r²SCAN run on ordered Mg0.8Hg0.2S (R3m, rhombohedral), (11-20)-oriented surface finished: ionization potential = 6.02 eV
HSE run on calcium pyroniobate (C2/m, monoclinic) finished: calculated least direct gap = 5.80 eV
r²SCAN run on RbCuHfTe3 (P21/m), (001) surface finished: surface energy = 0.24 J/m2
HSE run on magnesium indium oxide (MgIn10O16) (R3m, rhombohedral) finished: calculated band gap with spin-orbit coupling = 2.49 eV
r2SCAN, for the best-conducting or the mean polarisation run on magnesium rhodium gallium germanide (Mg2Rh4GaGe) (P4/mmm, tetragonal) (remark: above a zero of ε1 at 0.91 eV that is too damped to count) finished: energy of the lowest plasmon for the best-conducting or the mean polarisation = 18.76 eV
r2SCAN+rVV10 run on yttrium nitride (Y2N) (R-3m, rhombohedral), (0001)-oriented surface finished: surface energy = 1.23 J/m2
AMSET without the carriers' screening of phonons (r2SCAN's bands fitted to HSE06's, with spin-orbit coupling) run on aluminum bismuth phosphide (Al2BiP) (I-42d, tetragonal) finished: share of polar phonons in the pure crystal's scattering of holes at 600 K = 88 %, ratio of the best axis's peak power factor with holes at 600 K by AMSET to the worst axis's at that doping = 1.2, peak power factor with holes at 600 K by AMSET along the best axis = 28.6 μW/(cm K²), conductivity with 10¹⁹ holes per cm³ at 600 K by AMSET = 59 S/cm, mobility with 10¹⁹ holes per cm³ at 600 K by AMSET = 37 cm²/(V s)
HSE06+D3 run on Bi4GeTe7 (P-3m1) finished: calculated band gap = 0.73 eV [measured: band gap = 0.22 eV (0 K, intrinsic conductivity against temperature)]
r2SCAN+rVV10 run on SrSbBr (P21/m, monoclinic) finished: shear modulus = 26 GPa, Young's modulus = 65 GPa
r²SCAN run on cerium ruthenium carbide (CeRuC2) (Cmcm, orthorhombic) finished: calculated band gap = 0.00 eV
r²SCAN run on Nd3CuGa3 intermetallic (C2/m, monoclinic) (remark: 4f moments left out) finished: magnetic moment = 0.00 μB/atom
Meep, on r2SCAN run on Mg2FeAlPO3 (P4/nmm, tetragonal) finished: contrast of the mask's dense lines = 100 %, mask's difference in best focus between two pitches = 7.7 nm